DFT results

KInBr3 [P-3] by r2SCAN+rVV10 -> net spin moment 0.00 Bohr magnetons per atom
sodium yttrium oxide (NaYO2) [P63/mmc] by PBE -> ρ_calc 4.16 g cm⁻³, formation energy with respect to competing phases 27 meV/atom, energy of cohesion 5.65 eV atom⁻¹
MnCrTe2Br [Pnma] by r2SCAN+rVV10 -> ρ_calc 5.59 g cm⁻³, formation energy with respect to competing phases 46 meV/atom, energy of cohesion 3.40 eV atom⁻¹
Na5CuO2S [P4/mmm] by r2SCAN+rVV10 -> ρ_calc 2.47 g cm⁻³, formation energy with respect to competing phases -10 meV/atom, energy of cohesion 3.33 eV atom⁻¹
SrBe2Sb2 [P-3m1] by HSE06 -> theoretical band-gap energy 0.78 eV
In2GaAlO6 [P-6m2] by r2SCAN -> ρ_calc 6.27 g cm⁻³, formation energy with respect to competing phases 19 meV/atom, energy of cohesion 5.08 eV atom⁻¹
NiAl [P213] by r2SCAN -> ρ_calc 5.93 g cm⁻³, formation energy with respect to competing phases 34 meV/atom, energy of cohesion 4.76 eV atom⁻¹, density of states at the Fermi energy 0.27 per eV per atom [measured: NiAl (Pm-3m): density 5.86 g/cm³]
Li2Rh4ZnGa [P4/mmm] by r2SCAN -> net spin moment 0.00 Bohr magnetons per atom
PtI4 [Fdd2] by r2SCAN+rVV10 -> cell volume per atom 33.5 A^3/atom [measured: PtI4 (Pbca): volume 34.80 Å³/atom (diffraction)]
bismuth telluride chloride (BiTeCl) [P63mc] by DD-r2SCANH with spin-orbit coupling -> E_g^dir − E_g (DD-r2SCANH) 0.05 eV
CaMg5P4 [P-3m1] by r2SCAN -> ρ_calc 2.31 g cm⁻³, formation energy with respect to competing phases 21 meV/atom, energy of cohesion 3.38 eV atom⁻¹
V3Ni5Pt4 [I4/mmm] by r2SCAN -> maximum local magnetic moment 1.19 μB, J_s 0.00 T, absolute DOS spin polarization at E_F 0.0 %, energy of the lowest non-ferromagnetic order relative to the ferromagnetic state -37 meV per magnetic atom